Simulation summary

At the r2SCAN+rVV10 level, AgBe6Au11O24 (C2/m) shows an atomic volume of 12.0 Å3/atom.

According to hybrid DFT (HSE06), Hf2SnO6 (Pbcn) has a ΔEf of -2.96 eV atom⁻¹.

According to r2SCAN+rVV10, the (31-2) surface of Rh5In4Al (C2/m) has a work function φ of 4.80 eV.

According to r2SCANh, Cu2S (P43212) has an atomic volume of 14.7 Å3/atom. Measurements on Cu2S (P43212) find a volume of 15.02 Å³/atom (diffraction).

At the DFT (r2SCAN) level, Zr3PbB5 (P-6m2) shows a density of 7.66 g/cm3, a ΔE vs. competing phases of 40 meV/atom, a cohesive energy per atom of 6.54 eV atom⁻¹ and a N(EF) of 0.25 per eV per atom.

At the DFT (r2SCAN) level, Co5Ge (P-62m) shows a compression modulus of 202 GPa.

According to GW (G0W0 from r2SCAN), MgAl2O4 spinel (Fd-3m) has a computed energy gap of 8.74 eV.

According to DFT (r2SCAN), ordered WTe0.5S1.5 (P3m1) has a computed energy gap of 0.53 eV.

According to r2SCAN+rVV10, Sn3(SO4)2(SeO4)4 (P-3) has an electron effective mass of 0.65 m_0.

According to DFT (r2SCAN), the Ho5Pt4(021) surface (Pnma) has a surface energy σ of 1.19 J m⁻².

According to hybrid DFT (HSE06), Cu2ReO5 (C2/m) has a computed Eg^dir of 1.59 eV, a density of 5.55 g/cm3 and a ΔE vs. competing phases of 78 meV/atom.

According to DFT (r2SCAN), the (001) surface of TiWFe4Al2 (P4/mmm) (no spin) has a surface energy σ of 3.44 J m⁻².

According to hybrid DFT (HSE06), ZnIn2(P2S6)2 (P2/c) has a computed E_gap with SO coupling of 2.61 eV.

At the hybrid DFT (HSE06) level, cubic Sc2O3 (Ia-3) shows a ΔEf of -3.74 eV atom⁻¹. When it is measured, the formation enthalpy is -1906.7 kJ/mol (298 K).

According to DFT (r2SCAN), NaPd3 (Pm-3m) has a density of 9.09 g/cm3, a cohesive energy per atom of 3.36 eV atom⁻¹ and a N(EF) of 0.97 per eV per atom.

At the r2SCAN+D4 level, Bi3SbS6 (P2_1/m) shows a shear modulus of 9 GPa and an E of 26 GPa.

At the HSEsol level, Cs2AgBiBr6 double perovskite shows a magnetic moment per atom of 0.00 Bohr magnetons per atom.

At the r2SCAN+rVV10 level, PbLu6Bi9Te24 (Cm) shows a ΔEf of -0.73 eV atom⁻¹.

According to DFT (r2SCAN), PaPt3 (Pm-3m) has a ΔEf of -0.92 eV atom⁻¹.

According to r2SCAN+rVV10, the HfSn2S6(0001) surface (P-31m) has a surface energy σ of 0.14 J m⁻².

According to hybrid DFT (HSE06), ZnSb2F8 (C2/m) has a computed Eg^dir of 5.87 eV and a computed E_gap with SO coupling of 5.63 eV.

At the the study of adsorption in HSE06 (starting from r2SCAN's structures) level, the (111) surface of Ni(C4H6N8)(N3)2 (P-1) shows a HSE06 adsorption energy of CO of 0.00 eV.

According to DFT (r2SCAN), Y2GeO5 (C2/c) has a VB1–VB2 splitting at the VBM of 0.23 eV, a smallest energy separation to the next band among states near the valence band maximum of 0.10 eV and a magnitude of the exchange splitting of the valence band edge of 0.00 eV.

At the DFT (r2SCAN) level, ScHf3N5 (P2_1/m) shows a magnetic moment per atom of 0.00 Bohr magnetons per atom.

At the DFT (r2SCAN) level, BaMg3GeN4 (I4/m) shows a shear modulus of 73 GPa and an E of 183 GPa.

At the r2SCAN+U level, the (100) surface of V4O9 (C2/c) (on: cation) (remark: with the H2O split) shows a H2O adsorption energy (ΔE_ads) at a cationic metal or metalloid center of -1.45 eV and a relative energy of adsorption ΔEad(H2O) − ΔEad(NH3) at a surface metal or metalloid ion of 0.20 eV.

According to DFT (r2SCAN), SrPd5Pt3TlSi8 (P1) has a N(EF) of 0.147 per eV per atom.

At the DFT (r2SCAN) level, the CaLuSi2(10-2) surface (P2_1/m) shows a surface energy σ of 1.12 J m⁻².

According to RPBE, the KNi10Ge5(001) surface (P4/m) has an E_ads of OH (RPBE) of -0.57 eV, an E_ads of H2O (RPBE) of -0.56 eV and a DFT-RPBE adsorption energy of OH relative to that of H2O of -0.01 eV.

According to DFT-PBEsol, Ba2IrTaO6 (Fm-3m) has a magnetic moment per atom of 0.00 Bohr magnetons per atom.

At the DFT (r2SCAN) level, LuY4Co4Al3 (Pmc2_1) shows a compression modulus of 71 GPa.

At the DFT (r2SCAN) level, the Sc2Zr5GeS14(001) surface (P-1) shows a surface energy σ of 0.07 J m⁻².